formula & space group & system & experiment & theory & remark & average volume per atom [Å^3/atom] \\
\hline
Pb$_{3}$Hg$_{3}$Sb$_{2}$WO$_{14}$ & P321, #150 & - & - & DFT (PBE) & - & 18.7 \\
fcc Pd & - & at 20 GPa & Pd (Fm-3m) at ambient pressure: volume 14.71 Å³/atom (diffraction) & MEAM (force field) & - & 13.6 \\
Ni$_{7}$Ru & Im$\bar{3}$m, #229 & - & - & DFT-LDA & doubtful & 10.5 \\
chalcopyrite CuInSe$_{2}$ & - & - & volume 24.26 Å³/atom (diffraction) & PET-OMat-S (machine-learned potential) & - & 25.4 \\
HgCdS$_{2}$ & P3m1, #156 & - & - & rev-vdW-DF2 & - & 26.3 \\
TaSiC2 & P3m1 & P3m1 order with 38% unlike pairs & - & DFT (PBEsol) & - & 12.2 \\
TaRu$_{2}$Al & P4/mmm, #123 & -1.5% strain applied along the [100] axis & - & DFT (PBE) & - & 14.7 \\
Ti$_{4}$InAl$_{3}$ & Cmmm, #65 & - & - & PET-OMAD-S (machine-learned potential) & - & 16.4 \\
PbHf$_{2}$W$_{2}$S$_{6}$ & P4/mmm, #123 & - & - & PET-OMAD-S (machine-learned potential) & - & 19.1 \\
InPb & R-3m & - & - & SCAN & - & 28.8 \\
Hf$_{2}$TiGeSi$_{4}$ & Pm, #6 & - & - & PET-OMat-S (machine-learned potential) & - & 16.9 \\
Al$_{4}$As$_{3}$P & P$\bar{4}$3m, #215 & - & - & DFT (PBEsol) & - & 22.3 \\